{"formula": "Sb3GaSe4Te2", "case": "bromine-for-selenium substitution (Br_Se) (site 1 of 4) in a sheet, 1/8 substitution", "xc": "PBE+D3(BJ)", "remark": "doubtful", "vacuum work function [eV]": 4.22}
{"formula": "(001) W3Ge2Si4 surface", "sg": "No. 12", "case": "film 4.5 angstroms in thickness", "xc": "DFT (PBE)", "vacuum work function [eV]": 4.82}
{"formula": "(100) monoclinic cobalt monogermanide surface", "case": "film 16.9 angstroms in thickness", "xc": "DFT-LDA", "vacuum work function [eV]": 4.80}
{"formula": "(110) B2 cobalt aluminide surface", "sg": "No. 221", "case": "film 22.2 angstroms in thickness", "xc": "DFT (PBEsol)", "vacuum work function [eV]": 4.88}
{"formula": "yttrium tantalum selenide (YTaSe6)", "sg": "No. 6", "case": "freestanding sheet, 2 monolayers", "xc": "PBE+D3(BJ)", "remark": "doubtful", "vacuum work function [eV]": 5.47}
{"formula": "Al2MnCu intermetallic", "sg": "No. 123", "case": "(110)-oriented surface, film 4.0 angstroms in thickness", "xc": "r2SCAN meta-GGA", "vacuum work function [eV]": 4.42}
{"formula": "WAs", "sg": "I41md", "case": "(110) surface, 5.9 Å film", "xc": "DFT-LDA", "vacuum work function [eV]": 4.74}
{"formula": "Mo", "sg": "Im-3m", "case": "(110) surface, 6.7 Å film", "xc": "DFT-LDA", "vacuum work function [eV]": 5.26, "lab value": "work function = 4.95 eV ((110) face)"}
{"formula": "ScTaRu2 intermetallic", "sg": "No. 225", "case": "(110)-oriented surface, film 6.7 angstroms in thickness", "xc": "DFT (PBEsol)", "vacuum work function [eV]": 4.39}
{"formula": "Fe3Co intermetallic", "sg": "No. 65", "case": "(010)-oriented surface, film 8.1 angstroms in thickness", "xc": "r2SCAN meta-GGA", "vacuum work function [eV]": 4.89}
{"formula": "(001) FeSi-type cobalt monosilicide surface", "case": "film 11.1 angstroms in thickness", "xc": "DFT (PBE)", "vacuum work function [eV]": 4.51, "lab value": "CoSi (P213): work function = 4.87 eV (polycrystal)"}
{"formula": "TiPdZn2 intermetallic", "sg": "No. 123", "case": "(110)-oriented surface, film 8.5 angstroms in thickness", "xc": "DFT (PBE)", "vacuum work function [eV]": 4.28}
{"formula": "(001) palladium monosilicide surface", "sg": "No. 129", "case": "film 5.0 angstroms in thickness", "xc": "DFT (PBE)", "vacuum work function [eV]": 4.37}
{"formula": "tantalum molybdenum nitride (TaMoN2)", "sg": "No. 156", "case": "(11-20)-oriented surface, film 7.7 angstroms in thickness", "xc": "DFT (PBE)", "vacuum work function [eV]": 3.68}
{"formula": "CrNbC2", "sg": "P-6m2", "case": "(11-20) surface, 4.4 Å film", "xc": "r2SCAN meta-GGA", "remark": "doubtful", "vacuum work function [eV]": 3.99}
{"formula": "(001) TiSi2-type titanium digermanide surface", "case": "film 10.9 angstroms in thickness", "xc": "r2SCAN meta-GGA", "vacuum work function [eV]": 4.16}
{"formula": "GaSe", "case": "neutral Ga-on-Se antisite in a sheet, 36-atom cell", "xc": "revPBE+D3(BJ)", "remark": "doubtful", "vacuum work function [eV]": 4.70}
{"formula": "(111) body-centered cubic niobium surface", "case": "film 6.7 angstroms in thickness", "xc": "optB88-vdW", "vacuum work function [eV]": 3.81, "lab value": "work function = 4.36 eV (bcc, single crystal, (111) face)"}
{"formula": "tungsten molybdenum silicide (WMo2Si6)", "sg": "No. 21", "case": "(001)-oriented surface, film 6.6 angstroms in thickness", "xc": "HSE06 hybrid DFT", "remark": "doubtful: the k-mesh, or the interpolation on it, may be too coarse", "vacuum work function [eV]": 4.32}
{"formula": "(100) Al5N3As2 surface", "sg": "No. 119", "case": "film 7.1 angstroms in thickness", "xc": "DFT (PBE)", "vacuum work function [eV]": 3.87}
{"formula": "HfSeTe", "sg": "No. 156", "case": "freestanding sheet, 2 monolayers", "xc": "DFT-LDA", "remark": "doubtful", "vacuum work function [eV]": 5.10}
{"formula": "TaW", "sg": "Pm-3m", "case": "(110) surface, 11.5 Å film", "xc": "DFT-LDA", "vacuum work function [eV]": 4.98}
{"formula": "CaBiS2F", "case": "bromine-for-sulfur substitution (Br_S) (4-fold site) in a sheet, 25% Br-doped", "xc": "WC", "remark": "doubtful", "vacuum work function [eV]": 5.79}
{"formula": "(111) face-centered cubic palladium surface", "case": "film 6.8 angstroms in thickness", "xc": "DFT (PBEsol)", "vacuum work function [eV]": 5.38, "lab value": "work function = 5.44 eV ((111) face)"}
{"formula": "CoCrSi2", "sg": "P21", "case": "(001) surface, 9.1 Å film", "xc": "DFT (PBE)", "vacuum work function [eV]": 3.92}
{"formula": "(001) cubic platinum dibismuthide surface", "case": "film 13.4 angstroms in thickness", "xc": "rev-vdW-DF2", "vacuum work function [eV]": 4.26}
{"formula": "(10-11) trigonal tellurium surface", "case": "film 14.8 angstroms in thickness", "xc": "HSE06+D3(BJ)", "vacuum work function [eV]": 4.76, "lab value": "Te (P3121): work function = 4.72 eV"}
{"formula": "Li3Ga2 intermetallic", "sg": "No. 166", "case": "(0001)-oriented surface, film 13.8 angstroms in thickness", "xc": "r2SCAN meta-GGA", "vacuum work function [eV]": 4.43}
{"formula": "(111) L12 AuCu3 surface", "sg": "No. 221", "case": "film 4.4 angstroms in thickness", "xc": "PBE+D3(BJ)", "vacuum work function [eV]": 4.95}
{"formula": "(110) niobium monocarbide surface", "sg": "No. 216", "case": "film 8.5 angstroms in thickness", "xc": "r2SCAN meta-GGA", "vacuum work function [eV]": 3.96, "lab value": "NbC (Fm-3m): work function = 4.1 eV"}
{"formula": "(10-10) hcp iridium surface", "case": "film 7.1 angstroms in thickness", "xc": "vdW-DF-C09", "vacuum work function [eV]": 5.17, "lab value": "Ir (phase not stated): work function = 5.4 eV (zero-temperature intercept of linear fit in T)"}
{"formula": "(11-20) PbGeCSi surface", "sg": "No. 160", "case": "film 5.7 angstroms in thickness", "xc": "DFT-LDA", "vacuum work function [eV]": 4.71}